{"compound": "ordered Ge0.9Si0.1", "space_group": "I-4", "method": "AM05", "V/N [Å³/atom]": 22.9}
{"compound": "Ga2Cu2PtCoZr2", "space_group": "P-4m2", "method": "HISS", "V/N [Å³/atom]": 14.9}
{"compound": "In3AuPt2Y3", "space_group": "P-62m", "method": "DFT-PBEsol", "V/N [Å³/atom]": 21.4}
{"compound": "ZnMo2C", "space_group": "R-3m", "method": "DFT (r2SCAN)", "V/N [Å³/atom]": 13.3}
{"compound": "AlPt2", "space_group": "Pmma", "system": "(100) plane strained biaxially by -3%", "method": "MACE-MPA-0 (machine-learned potential)", "V/N [Å³/atom]": 14.6}
{"compound": "ordered Zr1.5Ti1.5CN2", "space_group": "Pmm2", "method": "DFT (r2SCAN)", "V/N [Å³/atom]": 11.1}
{"compound": "GaMnIrFe", "space_group": "F-43m", "method": "hybrid DFT (HSE06)", "V/N [Å³/atom]": 14.0}
{"compound": "Ga6BAs7", "space_group": "R3m", "method": "PET-MAD-S 1.6 (machine-learned potential)", "V/N [Å³/atom]": 21.4}
{"compound": "Bi3Co2MnS6", "space_group": "C2/m", "method": "MACE-MPA-0 (machine-learned potential)", "V/N [Å³/atom]": 20.9}
{"compound": "TiCu2Te3", "space_group": "P21/m", "method": "r2SCAN+D3(BJ)", "V/N [Å³/atom]": 24.0, "expt.": "TiCu2Te3 (C2/m): volume 23.34 Å³/atom (diffraction)"}
{"compound": "AuPd3Nb6", "space_group": "Amm2", "method": "hybrid DFT (HSE06)", "V/N [Å³/atom]": 16.9}
{"compound": "ordered In0.25Ga0.75Te0.5Se0.5", "space_group": "Cm", "system": "uniaxial strain ε = -2% along [010]", "method": "HSE06+D3", "V/N [Å³/atom]": 28.9}